B2 ScAg, (110) surface plane, t_film = 4.9 Å by PET-OMat-S (machine-learned potential) => γ_surf 1.02 J/m^2
Zn2Al5 (C2/m), Hg substituting for Zn, 1 in 10 by r2SCAN+rVV10 => near-Fermi-level density of states (DOS, window half-width ≈ 0.4 eV) 0.331 states/eV per atom
TiBr₃ (P1̄), two-dimensional structure, 2-layer slab by PBE+D3(BJ) => highest spin moment of any atom 0.749 Bohr magnetons
MgTaNbO6 (P-421m), neutral Ta-on-Mg antisite, 36-atom cell, from the pure elements by MACE-MPA-0 (machine-learned potential) => defect formation energy 0.86 eV
B20 PtAl (P2₁3), Pb-on-Al substitution (Pb_Al), 1 out of 16 by revPBE (remark: doubtful: it includes the strain energy of another functional's geometry) => substitution energy E_sub 3.11 eV
Ta2N (P-31m) by GGA-PBEsol => near-Fermi-level density of states (DOS, window half-width ≈ 0.2 eV) 0.347 states/eV per atom
Y₃ScO₆ (R3) by HSE06 hybrid DFT => calculated largest energy gap near the Fermi level 6.214 eV, calculated HOMO-LUMO energy gap ΔEHL 6.214 eV
TaNbN (P31m), F-on-N substitution (F_N) (site 2 of 2), 1 out of 9 by GGA-PBE (remark: doubtful: it includes the strain energy of another functional's geometry) => substitution energy E_sub 2.74 eV
cotunnite HfO2 (Pnma), (001) surface, 6.5 Å film by r2SCAN meta-GGA => γ_surf 1.11 J/m^2
TaNbN2 (P-6m2), (11-20) surface, 4.4 Å film by GGA-PBE => work function Φ 4.00 eV
TaNbCN (P3m1) by r2SCAN meta-GGA => near-Fermi-level density of states (DOS, window half-width ≈ 0.4 eV) 0.492 states/eV per atom
Na2S (Fm-3m), (110) surface, 11.3 Å film by PBE+D3(BJ) => calculated VBM–CBM gap 2.32 eV
PbSnSeTe (R3m), (112̄0) surface plane, t_film = 8.8 Å by DFT-LDA => CBM depth below vacuum 4.15 eV
InAl₂GaSe₆ (Cm), two-dimensional structure, 1-layer slab by PBE+D3 => calculated direct band gap 0.523 eV
Au₂O₃ (Fdd2), (010) surface plane, t_film = 6.4 Å by GGA-PBE => CBM depth below vacuum 6.43 eV
Nb₂HfO₆ (P4₂/mnm), neutral Nb vacancy (V_Nb), 36 atoms per supercell by r2SCAN meta-GGA (remark: doubtful) => total spin magnetic moment of the cell 0.333 Bohr magnetons, highest spin moment of any atom 0.150 Bohr magnetons
Ca₄SiBr₄ (P4̄3m) by DFT-LDA => cell parameter a 6.670 Å, density 2.843 g/cm³, average nearest-neighbor distance ⟨dNN⟩ 2.867 Å, mean nearest-neighbour (NN) distance of bromine for a coordination number of 4 2.920 Å
BN (Fmm2), neutral N vacancy (V_N), supercell size: 24 atoms, chemical potential limit: B-rich by r2SCAN+rVV10 (remark: doubtful: it includes the strain energy of another functional's geometry) => defect formation energy 5.51 eV
MgCdZn2Te4 (Cm) by GGA-PBEsol => calculated VBM–CBM gap 1.21 eV
TiCoNiSi₆ (P3m1) by GGA-PBE => near-Fermi-level density of states (DOS, window half-width ≈ 0.4 eV) 0.295 states/eV per atom
C49 TiSi2 (Cmcm) by SevenNet-l3i5 (machine-learned potential) => cell volume per atom 14.3 Å³/atom; vs experiment: TiSi2 (Fddd): volume 14.14 Å³/atom (diffraction)
NbTe₄ (P4/mcc), (110) surface plane, t_film = 9.2 Å by PET-MAD-S 1.6 (machine-learned potential) => γ_surf 0.04 J/m^2
InAlN2 (Pmn21), (100) surface, 9.9 Å film by HSE06@PBE => calculated VBM–CBM gap 2.42 eV; vs experiment: Al0.5In0.5N (alloy, wurtzite, P63mc): optical gap 2.56 eV (film, sputtered on sapphire, degenerate n-type 10^20-10^21 cm-3, Burstein-Moss shifted)
LiMnAs (P4/nmm), neutral antisite Mn on the As sublattice (Mn_As), 24-site supercell, all Δμ = 0 relative to the elemental phases by r2SCAN meta-GGA (remark: doubtful: it includes the strain energy of another functional's geometry) => defect formation energy 6.82 eV
TaTiO4 (Cmmm), (010) surface, 10.2 Å film by GGA-PBE => near-Fermi-level density of states (DOS, window half-width ≈ 0.2 eV) 0.432 states/eV per atom, spin polarization around the Fermi energy 78.87 %, highest spin moment of any atom 0.437 Bohr magnetons
TiIn (P4/mmm), (110) surface plane, t_film = 6.3 Å by GGA-PBEsol => work function Φ 4.19 eV
Mo₃SeS₅, Br-on-S substitution (Br_S) (site 1 of 3) in a sheet, doped with 20% bromine by DFT-LDA (remark: doubtful) => total spin magnetic moment of the cell 0.001 Bohr magnetons, highest spin moment of any atom 0.000 Bohr magnetons
Hg₂Al₃InSe₈ (C2) by GGA-PBEsol => hole effective mass (harmonic mean over directions) 0.299 mₑ, HgIn₂Se₄–HgAl₂Se₄ mixing energy (I4̄ endmembers as reference) 1.417 meV atom⁻¹
TaSe₂ (P6₃/mmc), two-dimensional structure, 4-layer slab by PBE+D3(BJ) => energy of cleavage 0.57 J/m^2
BiSb₃Se₂Te₄ (Pm), two-dimensional structure, 2-layer slab by PET-OMat-S+D3(BJ) (machine-learned potential) => energy of cleavage 0.41 J/m^2
CuAl₇ (Pmmm), (110) surface plane, t_film = 9.1 Å by EAM (force field) => γ_surf 1.00 J/m^2
Hf₃S₄Se₂ (Cm), two-dimensional structure, 1-layer slab by PBE+D3(BJ) => hole effective mass (harmonic mean over directions) 0.216 mₑ